compound  symmetry  case  theory  result  expt.
yttrium scandium aluminum nitride (YSc₄AlN₆)  P3m1  Sn incorporated on the Sc sublattice (site 3 of 4), 8.33% Sn  r2SCAN meta-GGA  unit cell dimension a 3.183 Å; c-axis length 15.59 Å; ⟨dNN⟩ (dopant site, 6-fold coordination) 2.242 Å; volumetric strain based on volume per atom 0.052 %  -
VMo2TaS8  Pmm2  -  r2SCAN+D3(BJ)  unit cell dimension a 3.213 Å; cell parameter along the b axis 12.11 Å; c-axis length 5.577 Å  -
zirconium vanadium carbide (Zr₃V₃C)  Fd-3m  B incorporated on the C sublattice, 1 in 4  r2SCAN meta-GGA  unit cell dimension a 12.26 Å; ⟨dNN⟩ (dopant site, 6-fold coordination) 2.387 Å; volumetric strain based on volume per atom 1.012 %  -
Ba3Ti4O9  R-3m  Cs substituting for Ba (12-fold site), 1 in 6  r2SCAN meta-GGA  unit cell dimension a 5.670 Å; c-axis length 22.96 Å; ⟨dNN⟩ (dopant site, 12-fold coordination) 2.985 Å; volumetric strain based on volume per atom 0.826 %  -
tungsten phosphide (W₂P₃)  C2/m  -  r2SCAN meta-GGA  unit cell dimension a 12.72 Å; cell parameter along the b axis 3.219 Å; c-axis length 9.253 Å  -
Y-Fe-In compound YFeIn₅  P4/mmm  -  r2SCAN meta-GGA  unit cell dimension a 4.605 Å; c-axis length 7.542 Å  -
Ga₃Al₃PAs₅  Pm  -  r2SCAN meta-GGA  unit cell dimension a 6.899 Å; cell parameter along the b axis 3.989 Å; c-axis length 9.760 Å  -
Pd-In-Ga compound Pd₂InGa  P6₃/mmc  Cd incorporated on the In sublattice, 1 in 8  r2SCAN meta-GGA  unit cell dimension a 4.170 Å; c-axis length 9.115 Å; ⟨dNN⟩ (dopant site, 14-fold coordination) 3.063 Å; volumetric strain based on volume per atom 0.084 %  -
chalcopyrite AgGaSe2  I-42d  Co substituting for Ag, 1 in 8  r2SCAN meta-GGA  unit cell dimension a 5.959 Å; c-axis length 11.06 Å; ⟨dNN⟩ (dopant site, 4-fold coordination) 2.443 Å; volumetric strain based on volume per atom -1.341 %  -
CsLi₂H₆N₃  Cmcm  P incorporated on the N sublattice (5-fold site), 1 in 12  r2SCAN meta-GGA  unit cell dimension a 8.942 Å; cell parameter along the b axis 11.32 Å; c-axis length 5.429 Å; ⟨dNN⟩ (dopant site, 2-fold coordination) 1.413 Å; volumetric strain based on volume per atom 5.836 %  -
Sc4NS  C2/m  P substituting for S, 1 in 6  r2SCAN meta-GGA  unit cell dimension a 10.98 Å; cell parameter along the b axis 3.388 Å; c-axis length 6.062 Å; ⟨dNN⟩ (dopant site, 6-fold coordination) 2.517 Å; volumetric strain based on volume per atom 0.520 %  -
Ti-Pd-Au compound TiPd₂Au₄  C2/m  W incorporated on the Ti sublattice, 1 in 4  r2SCAN meta-GGA  unit cell dimension a 9.178 Å; cell parameter along the b axis 3.922 Å; c-axis length 6.407 Å; ⟨dNN⟩ (dopant site, 12-fold coordination) 2.811 Å; volumetric strain based on volume per atom -0.112 %  -
Ge8SSe2Te5  Pm  -  r2SCAN meta-GGA  unit cell dimension a 9.978 Å; cell parameter along the b axis 4.066 Å; c-axis length 11.20 Å  -
Hf-Nb-Mo compound Hf₂NbMo₃  R-3m  W incorporated on the Hf sublattice, 1 in 8  r2SCAN meta-GGA  unit cell dimension a 5.327 Å; c-axis length 13.27 Å; ⟨dNN⟩ (dopant site, 16-fold coordination) 3.157 Å; volumetric strain based on volume per atom -1.249 %  -
Mo2Ir5Pt  Amm2  -  r2SCAN meta-GGA  unit cell dimension a 4.407 Å; cell parameter along the b axis 5.527 Å; c-axis length 9.531 Å  -
GeS2  Fdd2  -  HSE06 hybrid DFT  unit cell dimension a 10.95 Å; cell parameter along the b axis 22.79 Å  a = 11.66, b = 22.34, c = 6.86 Å (diffraction, on the paper's own axes)